Simulation summary

GGA-PBEsol gives Ni4GeSi3 (space group Pm) a density of states within about 0.2 eV of the Fermi level of 0.271 states/eV per atom.
HSE gives a sheet of W2Se3Te (-1% biaxial strain in its plane) a calculated band gap of 1.97 eV.
r2SCAN+rVV10 gives trigonal Sn3SiC2 (space group P3m1, No. 156) (-2.4% biaxial strain parallel to (0001)) a volume of 17.8 Å³/atom.
GGA-PBE gives Pt2PdCoSi4 (space group Pm) a volume of 14.4 Å³/atom.
GGA-PBEsol predicts that face-centered cubic Rh has an elastic constant C44 of 214.6 GPa. Experiment gives Rh (Fm-3m) a C44 of 184 GPa (fcc, 300 K).
PET-MAD-S 1.6+D3(BJ) (machine-learned potential) gives Ti3Pt3Ge2Si (space group C2221) a volume of 17.0 Å³/atom.
WC gives trigonal GaAlSbBi (space group P3m1, No. 156) (+0.75% biaxial strain parallel to (0001)) an energy relative to the unstrained cell of 1.024 meV/atom and a mean in-plane stress, positive in tension of 0.789 GPa.
r²SCAN gives hcp Cd (at a pressure of 6 GPa) a volume of 19.9 Å³/atom. Measurements on Cd (P63/mmc) at ambient pressure find a volume of 21.59 Å³/atom (diffraction).
WC predicts that rhombohedral Al2SnGeO6 (space group R3, No. 146) (+2.4% biaxial strain parallel to (0001)) (remark: doubtful: it includes the strain energy of another functional's geometry) has an energy relative to the unstrained cell of 12.39 meV/atom.
PET-OMAD-S (machine-learned potential) gives hexagonal BiInSr (space group P63/mmc, No. 194) a lowest optical phonon at the zone centre (negative if imaginary) of -32.47 cm⁻¹.
LDA gives a nanosheet of CuO (uniaxial strain of +2.4% in the sheet plane, transverse to the shortest primitive vector, no Poisson relaxation) (remark: doubtful) an energy relative to the unstrained cell of 7.279 meV/atom.
GGA-PBE predicts that orthorhombic HfScLa2 (space group Pmm2, No. 25) has a density of states within about 0.2 eV of the Fermi level of 1.590 states/eV per atom and a mean Fermi velocity of 1.981 10⁵ m/s.
GW (G0W0@LDA) gives tetragonal MgF2 (Pnnm before geometry optimization) a calculated smallest direct gap of 12.14 eV. In the lab, MgF2 (P42/mnm) shows a band gap of 12.4 eV (reflectance).
GGA-PBE gives rhombohedral GaAlO3 (space group R3c, No. 161) a density of 5.112 g/cm³, a mean distance to the nearest neighbour of 1.902 Å, a lattice constant a of 4.939 Å, a lattice constant c of 13.35 Å and a mean distance from the Al site to its 6 nearest neighbours of 1.943 Å.
GGA-PBE gives orthorhombic ZnCdSeS (space group Pmm2, No. 25) (remark: doubtful) a mean electronic relative permittivity of 6.955.
SevenNet-0 (machine-learned potential) gives InGaAl2O6 (space group R32) (R32 order with 0% unlike pairs) an energy relative to the R3 order of 0.862 meV/atom.